Computed values

Compound & Symmetry & Theory & Result & measured \\
\hline
lanthanum zirconium silicide La2Zr3Si4 & P21/c & r2SCAN & ΔHf -0.86 eV per atom & - \\
zirconium titanate & I41/amd & PBE & theoretical smallest valence-to-conduction band separation at the same k-point 3.39 eV & ZrTiO4 (alloy, Pbcn): band gap = 3.65 eV (diffuse reflectance at room temperature) \\
silver copper fluoride AgCuF6 & P312 & HSE06 & theoretical band gap 2.26 eV & - \\
lithium nickel boride LiNi3B & Pm-3m & r2SCAN & bulk modulus B 149 GPa & - \\